formula & symmetry & case & expt. & functional & remark & result \\
\hline
Mg4ZnSTe3Se & P1, No. 1 & - & - & PBEsol & - & volume 28.4 Å³/atom \\
Cd5OS4 & I-4m2, No. 119 & P substituting for S (PS) (site 2 of 2), site fraction 1/12 & - & PBEsol & doubtful: it relaxed to a cell whose proportions differ from the given one's by over 8% & substitution energy 2.42 eV \\
Zr3SnN (100) & Cmcm, No. 63 & 6.9 Å slab & - & HSE06 & doubtful: it includes the strain energy of another functional's geometry & surface energy 1.97 J/m2 \\
Zn2BiSbO6 & R-3, No. 148 & Se substituting for O (SeO), site fraction 1/18 & - & SevenNet-0 (machine-learned potential) & - & substitution energy 2.73 eV \\
Ta8Sn & I4/mmm & (110) surface, 20.8 Å film & - & r2SCAN+SOC & - & density of states within about 0.2 eV of the Fermi level 1.039 states/eV per atom \\
Pd5CuSe8 & I-4m2, No. 119 & neutral missing Pd atom (VPd) (6-fold site), 28-atom simulation cell, with respect to the elemental phases & - & PET-OMAD-S (machine-learned potential) & - & formation energy 1.92 eV \\
TaWMo2S8 & Pm, No. 6 & neutral Mo on the S site (MoS) (site 5 of 8), 24-site supercell & - & vdW-DF-cx & - & density of states within about 0.4 eV of the Fermi level 0.303 states/eV per atom \\
Ti3CuGa3 (001) & C2/m, No. 12 & 13.4 Å slab & - & r²SCAN & - & surface energy 1.84 J/m2 \\
Mg3CdZn4O8 & P3m1, No. 156 & neutral missing Zn atom (VZn) (site 1 of 4), 48-site supercell & - & DD-RSH-CAM & - & computed widest gap near the Fermi level 1.730 eV; largest spin moment on one atom 0.520 μB \\
ScSiTe3 & P-31m, No. 162 & - & - & HSE06+D3 & - & computed smallest direct gap 1.677 eV \\
TaPtAl (110) & F-43m, No. 216 & 19.1 Å slab & - & rMS-RPBEl & doubtful: it includes the strain energy of another functional's geometry & surface energy 2.50 J/m2 \\
PtNiAl3 (11-20) & P3m1, No. 156 & 4.1 Å slab & - & r²SCAN & - & mean distance to the nearest neighbour 2.458 Å; distance between the film's outermost nuclei 2.119 Å; shortest distance between two atoms 2.431 Å \\
Ta2Nb & I4/mmm, No. 139 & - & - & PBEsol & - & lowest optical phonon at the zone centre (negative if imaginary) 138.1 cm⁻¹ \\
SrCa2As2P & Amm2, No. 38 & - & - & HSE06 & - & computed band gap 0.64 eV \\
Mo2Pd3 & - & (001) film, about 10 Å thick ({100} on the underlying cubic axes), with Ni for the outermost Pd & - & vdW-DF3-opt1 & - & work function 4.55 eV \\
MgPd2 (010) & Pnma, No. 62 & 8.2 Å slab & - & r²SCAN & - & work function 4.17 eV \\
Sr2Pb (001) & Pnma, No. 62 & 20.2 Å slab & - & HISS+SOC & doubtful: the k-points may have missed a band edge, or a crossing of bands & electron affinity 2.60 eV \\
chalcopyrite AlCuSe2 & - & Bi at the Al position, 1 of 8 replaced & undoped AlCuSe2 (I-42d): band gap = 2.67 eV (295 K) & evGW0@r2SCAN & - & computed widest gap near the Fermi level 1.738 eV; computed gap between filled and empty levels 1.738 eV \\
AlZrTaO6 (100) & P42nm, No. 102 & 4.7 Å slab & - & PBEsol & - & ionization energy 7.63 eV \\
Mg5LaAg4 & P4/mmm, No. 123 & neutral missing La atom (VLa), 40-atom simulation cell, with respect to the elemental phases & - & r2SCAN+D3(BJ)+SOC & doubtful: it includes the strain energy of another functional's geometry & formation energy 1.42 eV \\
GaPbIO6 (11-20) & P312, No. 149 & 10.3 Å slab & - & BLYP & doubtful: it includes the strain energy of another functional's geometry & surface energy 0.77 J/m2 \\
Y5P4S & I4/m & - & - & HSE06 & - & computed band gap 0.00 eV \\
o-SiP2 & Pnma, No. 62 & 2D sheet, 2-layer & - & r2SCAN+D3(BJ) & - & electron affinity 4.21 eV \\
HfZrSn2Se8 & P-3m1, No. 164 & P substituting for Se (PSe) (site 2 of 4), site fraction 1/24 & - & vdW-DF2 & doubtful & net spin moment of the cell 0.957 μB \\
InGa3TeSe3 & P1 & As substituting for Se (site 6 of 6), 1 in 12 & - & BEEF-vdW & doubtful: the moment doesn't fit the electron count, so bands are partly filled on this k-mesh & net spin moment of the cell 0.552 μB; largest spin moment on one atom 0.045 μB \\
ZrNiAl-type ScRuSi & - & Ga substituting for Si (GaSi) (9-fold site), site fraction 1/9 & - & HSE06 & - & substitution energy 0.59 eV \\
Nb2Pt2Se3STe4 & - & 2D sheet & - & LDA & doubtful: a reported test of magnetic order or of stability may not show what is said of it & energy of mixing from NbPtSe2Te2 and NbPtS2Te2 as such sheets -0.191 meV/atom \\
Sr2OTe & Cmcm & (110) surface, 12.2 Å film & - & SCAN & - & ionization energy 4.51 eV \\
MgInBi & F-43m, No. 216 & - & - & PBEsol & without LO-TO splitting & highest zone-center phonon frequency 196 cm-1 \\
orthorhombic antiperovskite Sr3SiO (001) & - & 7.0 Å slab & - & HSE06 & - & electron affinity 1.60 eV \\
wolframite-type ScNbO4 & P2/c & V substituting for Nb, 1 in 8 & - & r²SCAN & - & lattice constant a 4.810 Å; lattice constant b 5.672 Å; lattice constant c 5.066 Å; mean distance from the doped site to its 6 nearest neighbours 1.924 Å; change in volume per atom -1.053 % \\
Ga2Se3 & C2/m, No. 12 & 2D sheet, 1L & - & HSE06+D3(BJ) & - & mean electron effective mass 0.20 m_e \\